Simulation summary

Q: What does r²SCAN+rVV10 give for Ti4SSe7 (space group P3m1) (at the lattice parameters of Mo4SSe7) (remark: doubtful: the gap is so narrow that the bands may be crossed or inverted)?
A: The calculated smallest direct gap is 0.405 eV.

Task: estimate the PBE+D3(BJ) result for trigonal Se (remark: doubtful: it relaxed to a cell whose proportions differ from the given one's by over 8%).
Answer: elastic constant C33 99.69 GPa, elastic constant C44 38.04 GPa and Poisson's ratio (Hill average) 0.220
When it is measured, the C33 is 83.6 GPa (single crystal), the C44 is 14.9 GPa (hexagonal, single crystal, 300 K) and the Poisson's ratio is 0.27 (trigonal, isotropic value calculated from elastic data).

Task: estimate the GGA-PBE result for ZnWO4 (space group P2/c) (-2% biaxial strain in the (100) plane).
Answer: longest distance from W to its first shell of neighbours 2.140 Å and strain normal to the (100) plane 1.927 %

Task: estimate the LDA result for wurtzite AlAs (space group P63mc) (remark: without LO-TO splitting).
Answer: highest zone-center phonon 364 cm⁻¹
As measured, AlAs (zinc blende, F-43m) has a highest zone-centre phonon of 363 cm⁻¹ (Raman).

Q: What does LDA give for hcp Fe (remark: doubtful)?
A: The energy relative to the bcc structure is -184.4 meV/atom.

Q: What does revPBE+U give for CuAlO2 (space group R3m)?
A: The calculated band gap is 0.00 eV.

Task: estimate the r²SCAN result for Rb2Pt3S4 (space group Fmmm).
Answer: density 6.429 g/cm³, mean distance to the nearest neighbour 2.625 Å, lattice constant a 6.408 Å, lattice constant b 10.92 Å, lattice constant c 13.05 Å and mean distance from the Pt site to its 4 nearest neighbours 2.359 Å
As measured, it has a = 6.39, b = 10.84, c = 13.3 Å (diffraction, on the paper's own axes).

Q: What does GGA-PBEsol give for CO2 (space group P3121) (under 4 GPa)?
A: The volume is 7.0 Å³ per atom.
As measured, CO2 (Pa-3) at ambient pressure has a volume of 14.82 Å³/atom (150 K, diffraction).

Task: estimate the GGA-PBEsol result for Ti4V3MoN4 (space group Pmm2) (+3% biaxial strain in the (010) plane).
Answer: lattice constant a 4.044 Å, lattice constant b 4.132 Å, lattice constant c 8.776 Å, density 5.620 g/cm³, mean distance to the nearest neighbour 2.000 Å and shortest distance from N to its first shell of neighbours 1.953 Å

Q: What does MACE-MPA-0 (machine-learned potential) give for Sr8Sb4OH2 (space group I4/mmm)?
A: The elastic constant C44 is 21.63 GPa.

Task: estimate the r²SCAN result for Cs2BiVO4 (space group C2).
Answer: magnetic moment 0.25 μB per atom

Task: estimate the GGA-PBEsol result for RbCuTiN2 (space group P-4m2) (+3% strain applied along the [100] axis).
Answer: volume 16.6 Å³ per atom

Task: estimate the GGA-PBEsol result for CdI2-type RhTe2 (-1.2% isotropic strain within the (0001) plane).
Answer: lowest optical phonon at the zone centre (negative if imaginary) 121.1 cm⁻¹

Q: What does GGA-PBE give for SiO2 (space group C2/c) (+3% strain applied along the [001] axis)?
A: The electron effective mass is 0.56 electron masses.
Experimentally, SiO2 (amorphous) has an electron mass of 0.5 m_e (film, tunnelling effective mass, thermally grown thin oxide, Fowler-Nordheim tunnelling).

Q: What does MACE-MPA-0 (machine-learned potential) give for MnNi3Al2 (space group I4/mmm) (I4/mmm order with 56% unlike pairs)?
A: The formation energy is -0.48 eV per atom.

Task: estimate the GGA-PBEsol result for HfNbVIrO8 (space group Pmmm).
Answer: magnetic moment 0.10 μB per atom